Compound & Space group & Method & Band gap E$_{g}$ neglecting spin-orbit coupling (r2SCAN) [eV] & observed \\
\hline
magnesium aluminum sulfide (MgAl$_{2}$S$_{4}$) & I$\bar{4}$, tetragonal & r2SCAN & 3.84 & MgAl2S4 (Pnma): band gap 4.14 eV (single crystal, 300 K, optical energy gap) \\